Crystal & Symmetry & Case & Functional & Remark & Result & measured \\
\hline
B1 TaC & - & neutral Ta vacancy, 32-atom simulation cell, Ta-rich chemical potentials & PBEsol & doubtful & E_f 4.6 eV & - \\
thiospinel CuCo2S4 & - & Si dopant on a Co site, 12.5% Si doping & PBEsol & - & near-Fermi-level density of states (DOS, window half-width ≈ 0.4 eV) 0.452 states/eV per atom & - \\
(100)-oriented monoclinic Co3Al8 surface & C2/m & 12.1 Å thin film & PBE & doubtful: it includes the strain energy of another functional's geometry & γ_surf 1.0 J m-2 & - \\
wurtzite AlN & P6_3mc & neutral Al vacancy, biaxial ε∥ = -0.5% on (0001), 36 atoms/cell & PBEsol & - & average displacement of first-nearest-neighbor atoms away from the defect site 0.182 Å; greatest distance moved by any host atom 0.198 Å & - \\
IrPtO4 & P-421m & (100) surface, 4.6 Å film & PBEsol & - & theoretical energy gap 0.0 eV & - \\
Cd2Zn3S4Se & Cm & - & PBE+D3(BJ) & - & theoretical maximum bandgap in the neighbourhood of the Fermi energy 0.704 eV; theoretical HOMO-LUMO gap 0.704 eV & - \\
(100)-oriented orthorhombic VMoCo2Si2 surface & Pmn2_1 & 5.3 Å thin film & PBEsol & - & mean nearest-neighbour distance 2.295 Å; film thickness measured between the outermost atomic centers 4.133 Å; shortest interatomic contact 2.216 Å & - \\
orthorhombic Ti9Se2 & Pbam & - & PBEsol & - & near-Fermi-level density of states (DOS, window half-width ≈ 0.4 eV) 1.143 states/eV per atom & - \\
(11-20)-oriented B4 MgO surface & - & 9.9 Å thin film & r2SCAN & - & γ_surf 1.6 J m-2 & MgO (phase not stated): surface energy = 1.2 J/m² (single crystal, 77 K, approximate mean effective surface energy to initiate cleavage, pre-cracked and tested at -196 C, double-cantilever beam cleavage) \\
rock-salt KCl & Fm-3m & - & LDA & - & theoretical maximum bandgap in the neighbourhood of the Fermi energy 5.238 eV; theoretical HOMO-LUMO gap 5.238 eV & band gap = 8.4 eV (rocksalt) \\
cubic Ca2Ge & - & neutral interstitial Ca, 48-atom simulation cell & r2SCAN & doubtful: the moment doesn't fit the electron count, so bands are partly filled on this k-mesh & M_tot per cell 1.25 μB; highest spin moment of any atom 0.024 μB & - \\
monoclinic ordered Mg0.75Zn0.25O & C2/m & neutral Zn on the Mg site (site 1 of 2), 32 atoms per supercell, pure elements as reference & PBE+D3 & doubtful: it includes the strain energy of another functional's geometry & E_f 2.8 eV & - \\
orthorhombic LaScO3 & Pnma & (001) surface, 11.4 Å film & PBE & - & γ_surf 1.1 J m-2 & - \\
InGaS3 & Cc & (010) surface, 13.3 Å film & PBEsol & - & E_vac − E_CBM 4.5 eV & - \\
trigonal PbGeC2 & P3m1 & - & B3LYP & - & theoretical maximum bandgap in the neighbourhood of the Fermi energy 1.377 eV; theoretical HOMO-LUMO gap 1.377 eV & - \\
(11-20)-oriented rhombohedral Al2CTe surface & R3m & 11.0 Å thin film & r2SCAN+D3(BJ) & - & ionization potential (IP) 4.7 eV & - \\
(10-10)-oriented NiAs-type MgTe surface & - & 18.1 Å thin film & PBEsol & - & E_vac − E_CBM 4.5 eV & - \\
monoclinic Co5Cu & Cm & - & MACE-MPA-0 (machine-learned potential) & - & V/N 11 Å³/atom & - \\
cubic Li3NbS4 & P-43m & - & PET-OMAD-S (machine-learned potential) & - & polycrystalline shear modulus in the Voigt-Reuss-Hill approximation 5.87 GPa; polycrystalline Young's modulus (Hill) 14.91 GPa; C11 29.17 GPa; C12 1.58 GPa; C44 3.03 GPa; νH 0.269 & - \\
ferroelectric LiTaO3 & - & - & r2SCAN & - & V/N 11 Å³/atom & volume = 10.56 Å³/atom (diffraction) \\
MgZn3Cd2O6 & Cm & - & HSE06 & doubtful: it includes the strain energy of another functional's geometry & mixing energy relative to MgZn5O6 and MgCd5O6 in the Cm structure 11.68 meV per atom & - \\
Fe3Co2Ni & P4/mmm & (110) surface, 4.0 Å film & MACE-MPA-0 (machine-learned potential) & - & γ_surf 2.0 J m-2 & - \\
trigonal TaMoSe2Te2 & P3m1 & - & SCAN & - & near-Fermi-level density of states (DOS, window half-width ≈ 0.4 eV) 0.399 states/eV per atom & - \\
(11-20)-oriented hexagonal YGa2 surface & P6/mmm & 10.6 Å thin film & optB88-vdW & doubtful: it includes the strain energy of another functional's geometry & γ_surf 1.3 J m-2 & - \\